Resistivity at 300 K: theory against experiment

orthorhombic W2C
- calculated, PBEsol + spin-orbit coupling: 40 μΩ cm
- calculated, DFT (r2SCAN): 33 μΩ cm
- calculated, the Boltzmann equation for a metal (on r2SCAN's electron-phonon coupling, with PBEsol's spin-orbit correction): 45.88 μΩ cm
- expt.: 76 μΩ cm (orthorhombic)

La2Ni2In (P4/mbm)
- calculated, DFT (r2SCAN): 67 μΩ cm
- expt.: 63 μΩ cm (tetragonal Mo2FeB2 type, single crystal, along c, 300 K, electrical transport)

antiperovskite Ca3PbN
- calculated, DFT-PBEsol: 58.51 μΩ cm
- expt.: 500 μΩ cm (polycrystal, 295 K, four-probe)

LaNi2P2 (I4/mmm)
- calculated, DFT-PBEsol: 23.23 μΩ cm
- calculated, DFT (r2SCAN): 32.72 μΩ cm
- expt.: 152 μΩ cm (polycrystal, 300 K, four-probe ac)

body-centered cubic V
- calculated, DFT (r2SCAN): 28 μΩ cm
- calculated, DFT-PBEsol: 24.17 μΩ cm
- expt.: 19.9 μΩ cm (295 K, residual resistivity subtracted)

C40 VSi2 (P6422)
- calculated, DFT-PBEsol: 47.62 μΩ cm
- calculated, DFT (r2SCAN): 50.38 μΩ cm
- expt.: 66.5 μΩ cm (hexagonal)
- expt.: 66 μΩ cm (hexagonal)

Mn2Au (I4/mmm)
- calculated, DFT-PBEsol: 17 μΩ cm
- expt.: 16 μΩ cm (tetragonal I4/mmm, single crystal, in the basal plane, 300 K, four-point resistivity)

Ti2CS MAX phase
- calculated, DFT-PBEsol: 14.81 μΩ cm
- expt.: 52 μΩ cm (211 MAX phase, 300 K)